DFT results

SrRhO<sub>6</sub>I (P312), neutral native rhodium interstitial, pure-element reservoirs, 27-atom supercell; r²SCAN (remark: doubtful); formation energy 3.09 eV
TiZnGa (P-6m2), (11-20) surface, 12.5 Å thick; r²SCAN; surface energy 1.55 J/m2
MoSi2-type OsAl<sub>2</sub>, (100) surface, 9.5 Å thick; r²SCAN; mean distance to the nearest neighbour 2.553 Å; distance between the film's outermost nuclei 7.776 Å; shortest distance between two atoms 2.494 Å
ScAgSe<sub>2</sub> (P-42<sub>1</sub>m), neutral silver vacancy, pure-element reservoirs, 32-atom supercell; optB88-vdW; formation energy 0.25 eV
In<sub>8</sub>Te<sub>2</sub>Se<sub>3</sub>S<sub>3</sub> (Cm); r2SCAN+D3(BJ)-ATM; hole mass (harmonic mean over directions) 0.276 m_e
La<sub>2</sub>Au<sub>4</sub>Ga<sub>3</sub>Al (C222), palladium-on-gold substitution (site 2 of 3), sublattice concentration 1/12; r2SCAN-L (remark: doubtful: it includes the strain energy of another functional's geometry); substitution energy -0.33 eV
MgY<sub>4</sub>Te<sub>5</sub> (I4/m); PET-OMat-S (machine-learned potential); formation energy -1.21 eV/atom
r-BN (R3m); HSE; calculated widest gap near the Fermi level 5.405 eV; calculated gap between filled and empty levels 5.405 eV; vs expt.: optical gap 5.95 eV (3-layer polytype, 8 K, micro-photoluminescence)